Calculated properties

At the DFT-PBE level, GdGa2AlO6 (Cm) (at 3 GPa) shows a largest atomic spin magnetic moment of 6.769 μ_B. At the PET-OMat-S (machine-learned potential) level, tetragonal PdO (P42/mmc) shows a mean atomic volume of 12.9 Å^3/atom. Experiment gives it a volume of 12.23 Å³/atom (diffraction). At the PET-OMAD-S (machine-learned potential) level, Cd1 Pb1 Te2 (P3m1) shows a mean atomic volume of 39.7 Å^3/atom. At the DFT-PBEsol level, Au1 F3 Mg1 (Pm-3m) shows a mean atomic volume of 12.1 Å^3/atom.